Simulation summary

We ran DFT (r2SCAN) on the Ta-Nb-Ga compound Ta2NbGa2 (space group P4/mbm) (remark: without LO-TO splitting) and found that its top optical phonon is 306 cm⁻¹.

We ran DFT-PBEsol on the V-W-Ta-Ru compound VWTaRu (space group F-43m) (remark: without LO-TO splitting) and found that its top optical phonon is 225 cm⁻¹.

We ran SevenNet-0 (machine-learned potential) on the magnesium zinc oxide MgZn4O5 (space group R-3m) (remark: without LO-TO splitting) and found that its top optical phonon is 557 cm⁻¹.

When YMoN3 (space group Cmcm) is calculated with DFT-PBEsol (remark: without LO-TO splitting), the top optical phonon is 922 cm⁻¹.

We ran DFT-PBEsol on the Ba-Ir-Ni-Cu compound BaIrNiCu (space group R3m) (remark: without LO-TO splitting) and found that its top optical phonon is 244 cm⁻¹.

When chalcopyrite MgGeSb2 (at a pressure of 1.5 GPa) is calculated with Hartree-Fock+SOC (remark: without LO-TO splitting), the top optical phonon is 275 cm⁻¹.

We ran DFT-PBEsol on Lu2TeS (space group R3m) (remark: without LO-TO splitting) and found that its top optical phonon is 314 cm⁻¹.

We ran DFT (r2SCAN) on reidite (ZrSiO4) (space group I41/a) (remark: without LO-TO splitting) and found that its top optical phonon is 890 cm⁻¹. Measurements on it find a highest zone-centre phonon of 887 cm⁻¹ (298 K, Raman).

We ran DFT (r2SCAN) on the titanium niobium silicide Ti2NbSi2 (space group P4/mbm) (+1.5% uniaxial deformation along [110]) (remark: without LO-TO splitting) and found that its top optical phonon is 467 cm⁻¹.

When In2Ga2SSe3 (space group Pm) is calculated with r²SCAN+D3(BJ) (remark: without LO-TO splitting), the top optical phonon is 303 cm⁻¹.

We ran DFT-PBEsol on Heusler ZrPd2Al (space group Fm-3m) (+1% biaxial strain in the (001) plane) (remark: without LO-TO splitting) and found that its top optical phonon is 252 cm⁻¹.

When V2W (space group P-3m1) is calculated with DFT-PBEsol (remark: without LO-TO splitting), the top optical phonon is 254 cm⁻¹.

When β-W ((110) biaxial strain, ε = -1.2%) is calculated with MACE-MPA-0 (machine-learned potential) (remark: without LO-TO splitting), the top optical phonon is 201 cm⁻¹.

We ran DFT-PBEsol on Cu6SnWSe4S4 (space group Imm2) (remark: without LO-TO splitting) and found that its top optical phonon is 424 cm⁻¹.

We ran DFT (r2SCAN) on the barium calcium germanide BaCa3Ge8 (space group R32) (remark: without LO-TO splitting) and found that its top optical phonon is 248 cm⁻¹.

We ran AM05 on HfFeNiSi2 (space group I-4m2) (remark: without LO-TO splitting) and found that its top optical phonon is 545 cm⁻¹.

When PbSnSSe (space group R3m) (+1.6% uniaxial deformation along [1-100]) is calculated with DFT (r2SCAN) (remark: doubtful: the cells may differ in a second way, such as a distortion that only some of them made, so their differences needn't come from the stated change; without LO-TO splitting), the top optical phonon is 231 cm⁻¹.

When Ge3Si3C2 (space group Cm) is calculated with DFT-PBEsol (remark: without LO-TO splitting), the top optical phonon is 743 cm⁻¹.

When the bismuth indium fluoride BiInF4 (space group C2/c) (cell parameters taken from LuInF4) is calculated with hybrid DFT (HSE06) (remark: without LO-TO splitting), the top optical phonon is 490 cm⁻¹.

When Sc3Te2Se (space group P-3m1) is calculated with DFT-PBEsol (remark: without LO-TO splitting), the top optical phonon is 247 cm⁻¹.

We ran rVV10 on H2HgF4 (space group C2/m) (remark: doubtful: two programs disagree under rVV10; without LO-TO splitting) and found that its top optical phonon is 2571 cm⁻¹.

We ran HSE06+D3(BJ) on the magnesium vanadium iodide MgVI4 (space group R-3m) (+2.4% uniaxial deformation along [11-20]) (remark: without LO-TO splitting) and found that its top optical phonon is 289 cm⁻¹.

When L12 PtPd3 (space group Pm-3m) ((001) biaxial strain, ε = -2%) is calculated with DFT-PBEsol (remark: without LO-TO splitting), the top optical phonon is 234 cm⁻¹.

When the Ba-Mg-Pt-Zn compound BaMgPt2Zn (space group I-4m2) is calculated with DFT-PBEsol (remark: without LO-TO splitting), the top optical phonon is 277 cm⁻¹.